Simulation summary

[DFT (r2SCAN)] hcp Hf, P = 4.5 GPa: volume = 22 Å³/atom [observed: Hf (P63/mmc) at ambient pressure: volume = 22.38 Å³/atom (diffraction)]
[DFT (r2SCAN)] In3GaN3As (space group Pm, #6), -3.6% [100] uniaxial strain: unit cell dimension a = 5.881 Å, b-axis lattice constant = 3.621 Å, unit-cell edge length c = 6.367 Å, volumetric mass density = 6.505 g/cm³, average nearest-neighbor distance = 2.142 Å, shortest As–X distance (X in the first shell) = 2.351 Å
[PBE+U] Ba3LuCrO6 (space group R-3c, #167): unit cell dimension a = 10.36 Å, unit-cell edge length c = 11.46 Å
[DFT-PBE] YInN2 (space group P4/mmm), +1% biaxial strain in the (001) plane: DOS at EF = 0.034 states/eV per atom, ΔE vs. the undeformed cell = 2.282 meV atom⁻¹, mean in-plane normal stress in the tension-positive convention = 2.727 GPa
[DFT (LDA)] Au3Sn (space group P-6m2, #187), P = 2.5 GPa: average DOS within approximately ±0.2 eV of the Fermi level = 0.312 states/eV per atom, mean carrier speed at the Fermi energy = 11.43 10⁵ m/s
[SevenNet-0+D3(BJ) (machine-learned potential)] Ta2O5 (space group Pmmn, #59), +0.75% (100) biaxial strain: volume = 14 Å³/atom [observed: unstrained Ta2O5 (Pmmm): volume = 12.73 Å³/atom (diffraction)]
[PBE+U] Cr4MnO10 (space group C2/m, #12): unit cell dimension a = 19.98 Å, b-axis lattice constant = 3.728 Å, unit-cell edge length c = 10.88 Å, interaxial angle β in the conventional cell = 99.60 degrees
[GW (G₀W₀@PBE)] zincblende GaN (space group F-43m, #216), +2.4% [001] uniaxial strain: calculated min. direct gap = 2.291 eV [observed: unstrained GaN (zincblende, F-43m): band gap = 3.27 eV (direct)]
[r2SCAN+rVV10] GeSiAs2Cl2 (space group Pmm2) (remark: doubtful): average DOS within approximately ±0.2 eV of the Fermi level = 0.354 states/eV per atom
[HSE06@PBE] Na2In2GeS6 (space group Cc, #9), uniaxially strained by +1.6% along [001], zero transverse strain: calculated min. direct gap = 3.372 eV [observed: unstrained Na2In2GeS6 (Cc): band gap = 3.17 eV (powder, 298 K, UV-vis diffuse reflectance)]
[DFT-PBEsol] Li2MnCl4 (space group Fmmm), +3% biaxial strain in the (001) plane, other dimensions held: maximum atom-resolved spin moment = 4.562 Bohr magnetons
[DFT (LDA)] ScB5N6 (space group R32), at 1.5 GPa (remark: doubtful): mh* (harmonic average over directions) = 2.208 m_0
[DFT-PBE] Mg2Mn2N (space group P4/mmm), +0.5% uniaxial strain along [100] (remark: not the ground state): unit-cell edge length c = 3.654 Å, volumetric mass density = 4.132 g/cm³, average nearest-neighbor distance = 2.170 Å, shortest Mn–X distance (X in the first shell) = 1.827 Å, first-shell Mn bond distance (max.) = 3.080 Å
[DFT-PBEsol] ScFeCl6, sheet, +1% biaxial strain in its plane (remark: doubtful): mh* (harmonic average over directions) = 4.292 m_0
[rSCAN] SrAl4O7 (space group C2/c, #15), -2.4% [100] uniaxial strain: calculated min. direct gap = 4.482 eV [observed: SrAl4O7 (C2/c): optical gap = 5.11 eV (powder, doped with 15% Dy3+, combustion synthesis, UV absorption)]
[GW (G₀W₀@PBE)] GaAl2N3 (space group P3m1, #156), +0.75% (10-10) biaxial strain: calculated E_gap = 4.1 eV [observed: GaAl2N3 (alloy, P63mc): band gap = 4.87 eV (film, optical transmittance and reflectance)]
[DFT-PBE] FeCo2Ni (space group P2/m), on the lattice of FeCo2Pd: average DOS within approximately ±0.2 eV of the Fermi level = 0.962 states/eV per atom, mean carrier speed at the Fermi energy = 2.848 10⁵ m/s, degree of spin polarisation around EF = -65.07 %, maximum atom-resolved spin moment = 2.762 Bohr magnetons
[DFT (r2SCAN)] Ta2VC3 (space group I4/mmm, #139), +1.5% (001) biaxial strain: out-of-plane strain ε⊥ for the (001) orientation = -0.624 %
[PET-OMAD-S (machine-learned potential)] InSb (space group Immm, #71), (100)-plane biaxial strain: -1.5%, cell clamped out of plane: ΔE vs. the undeformed cell = 4.737 meV atom⁻¹, mean in-plane normal stress in the tension-positive convention = -1.972 GPa
[DFT (r2SCAN)] VTiSi (space group F-43m) (remark: doubtful): formation energy from the elements = 0.3 eV/atom
[DFT-PBEsol] In2Ga3AlAs6 (space group P3m1): calculated E_gap = 0.0 eV
[DFT (r2SCAN)] rocksalt LaP (space group Fm-3m, #225), -1.2% (001) biaxial strain: ΔE vs. the undeformed cell = 5.150 meV atom⁻¹, mean in-plane normal stress in the tension-positive convention = -2.427 GPa
[DFT (r2SCAN)] TlSbO3 (space group R-3, #148), keeping the KSbO3 lattice (remark: doubtful): mh* (harmonic average over directions) = 2.270 m_0
[DFT (LDA)] AgCu2Sb (space group P3m1), +1.5% uniaxial strain along [11-20]: average DOS within approximately ±0.4 eV of the Fermi level = 0.356 states/eV per atom
[MACE-MPA-0 (machine-learned potential)] TaVSe5 (space group Pm, #6): incompressibility = 8 GPa
[DFT (r2SCAN)] SnGeSiO6 (space group P2, #3): volumetric mass density = 3.375 g/cm³, average nearest-neighbor distance = 1.686 Å, unit cell dimension a = 5.345 Å, b-axis lattice constant = 5.994 Å, unit-cell edge length c = 5.496 Å, interaxial angle β in the conventional cell = 118.2 degrees
[DFT-PBE] RuIrSi4 (space group R-3m, #166): average DOS within approximately ±0.2 eV of the Fermi level = 0.402 states/eV per atom
[DFT-PBE] CdZnTe2 (space group P3m1, #156): volume = 33 Å³/atom
[DFT (LDA)] L12 Fe3Ga (space group Pm-3m, #221), -1.6% [001] uniaxial strain: net magnetic moment μ = 1.6 μB/atom
[DFT-PBEsol] CoFe3 (space group P4/mmm, #123), +1.5% (001) biaxial strain: net magnetic moment μ = 2.3 μB/atom [observed: unstrained Fe0.75Co0.25 (alloy, Im-3m): saturation moment per atom = 2.45 μB (magnetization)]
[DFT-PBE] ScCrGe (space group Pnma, #62): maximum atom-resolved spin moment = 1.960 Bohr magnetons
[DFT (r2SCAN)] GaB4N5 (space group R3m, #160), +2% (10-10) biaxial strain: unit-cell edge length c = 33.95 Å, volumetric mass density = 4.249 g/cm³, average nearest-neighbor distance = 1.590 Å, shortest N–X distance (X in the first shell) = 1.531 Å, first-shell N bond distance (max.) = 1.666 Å, out-of-plane strain ε⊥ for the (10-10) orientation = -0.709 %